Simulation summary

NdThGeTaO₈ [I-4] was studied in r2SCAN (remark: 4f levels left out), where its computed VBM–CBM gap equals 4.72 eV.
Within r2SCAN, Zr2CdO [P63/mmc] is found to have a calculated density of 7.43 g/cc, a formation energy with respect to competing phases of 170 meV per atom, an atomisation energy per atom of 5.18 eV atom⁻¹ and a DOS at E_F of 0.43 per eV per atom.
Within the study of a defect (r2SCAN+rVV10, against HSE06's band edges, with one trapped carrier's self-interaction removed), an antimony-for-tellurium substitution in ordered Cd₀.₅Zn₀.₅Te [P-4m2] is found to have a defect formation enthalpy at mid-gap E_F under the growth conditions most favourable to the defect of 0.45 eV.
Within r2SCAN, Ba₄Zr₄Al₁₄Te [P-3m1] is found to have a cell volume per atom of 27.6 Å³ per atom.
Within r2SCAN, CsSc₈Te₁₀ [P-3] is found to have a K_0 of 48 GPa.
Within r2SCAN, In₂Se [P6₃/mmc] is found to have an elastic shear modulus of 13 GPa and a Young's modulus of 34 GPa.
CoGa₂Al [Cmcm] was studied in r2SCAN, where its mean energy for a set of vacant lattice sites equals 0.76 eV.
LiAgGeF6 [P-31c] was studied in HSE06, where its computed smallest direct gap equals 4.81 eV, its computed E_gap with SO coupling equals 4.70 eV, its calculated density equals 4.11 g/cc and its formation energy with respect to competing phases equals -5 meV per atom.
Within RPBE, the (110) surface of MgCuGa₂ [Pnma] (remark: relaxed again to a volume 8% larger than its try's) is found to have a CO adsorption energy using the revised PBE functional of Hammer, Hansen and Nørskov of -0.50 eV, an energy of carbon adsorption with the revised Perdew–Burke–Ernzerhof (RPBE) functional of 3.36 eV and an E_ads(C) − E_ads(CO) (RPBE) of 3.85 eV.
Within r2SCAN, NiAlIO₆ [P4₂nm] is found to have a maximum on-site magnetic moment of 1.64 Bohr magnetons, a μ_0M of 0.00 T and an energy by which FM order is favored over the best competing order of -12 meV per magnetic atom.
CuB₂O₄ [I-4] was studied in r2SCAN+U, where its computed VBM–CBM gap equals 2.10 eV. In experiments on CuB2O4 (tetragonal, I-42d), the band gap is 4.0 eV (single crystal, optical absorption).
Mg2P2Se6 [R-3] was studied in HSE06, where its heat of formation equals -0.72 eV atom⁻¹.
Within r2SCAN+rVV10, ordered ZnSn₀.₅Si₀.₅As₂ [I-42m] is found to have a cell volume per atom of 23.0 Å³ per atom.
CaCoSc2SbI4 [R3m] was studied in r2SCANh, where its cell volume per atom equals 32.3 Å³ per atom.
Within r2SCAN, Be₄ThN₄ [Cmmm] is found to have a heat of formation of -1.33 eV atom⁻¹.
Within r2SCAN, Ni₂₁Cd₂In₄SbN₇ [P4/mmm] is found to have a K_0 of 200 GPa.
Within r2SCAN+rVV10, the (100) surface of TaOI₂ [C2/m] is found to have an IP of 5.26 eV.
Within r2SCAN, the (510) surface of Pt₇Sn₃ [C2/m] is found to have a vacuum work function of 4.98 eV.
Within r2SCANh, Ca₂₃GeSb₈(BO₃)₈ [P3] is found to have a net magnetic moment μ of 0.00 μB/atom.
Within r2SCAN+rVV10, the (100) surface of trirutile MgSb₂O₆ is found to have a surface energy γ of 1.70 J m-2.
Within r2SCAN, of the electrons alone, at long wavelengths, Sc₂Ti₅O₁₃ [Cmcm] is found to have a refractive index anisotropy (Δn) of 0.182 and a refractive index of 2.292.
Within HSE06+D3, chalcopyrite-type BeSiP₂ is found to have a cell volume per atom of 16.0 Å³ per atom.
Within r2SCAN, ordered CoSe₀.₅S₁.₅ [R-3] is found to have a net magnetic moment μ of 0.33 μB/atom.
A zirconium-for-niobium substitution in ordered Cu₃Ta₀.₂Nb₀.₈S₄ [P-42m] was studied in the study of a defect (r2SCAN, against HSE06's band edges), where its defect formation enthalpy at mid-gap E_F under the growth conditions most favourable to the defect equals 0.67 eV.
The (10-1) surface of MgNiIr5CdB2 [P2/m] was studied in r2SCAN, where its surface energy γ equals 1.99 J m-2.
Sc₅Ti₂B₈C₂H₂ [R3m] was studied in r2SCAN, where its elongation of the Wulff shape equals 1, its particle flatness (Wulff model) equals 4.1, its percentage of total facet area from the dominant form in the equilibrium morphology equals 67 %, its mean surface energy of the equilibrium morphology equals 1.20 J m-2, its formation energy of a 5 nm nanoparticle equals -0.741 eV atom⁻¹ and its particle sphericity from the Wulff construction equals 0.66.
Within r2SCAN+U, Ba₄La₂Fe₃GaO₁₂F₂ [P4mm] is found to have an elongation of the Wulff shape of 1 and a percentage of total facet area from the dominant form in the equilibrium morphology of 59 %.
Within r2SCAN, Zn₃N₂ [Ia-3] (nonmagnetic calculation) is found to have a cell volume per atom of 11.5 Å³ per atom.
Within r2SCAN+rVV10, CaAl₂Te₄ [R-3m] is found to have a net magnetic moment μ of 0.00 μB/atom.
Within r2SCAN, the (111) surface of TiPdPt2 [P4/mmm] is found to have a surface energy γ of 1.83 J m-2.
Sb₄Si₃O₁₂ [I-43d] was studied in r2SCAN, where its calculated density equals 4.61 g/cc, its formation energy with respect to competing phases equals 7 meV per atom and its atomisation energy per atom equals 5.23 eV atom⁻¹.
Within PBE0, rosiaite-type CaSb₂O₆ is found to have a net magnetic moment μ of 0.00 μB/atom.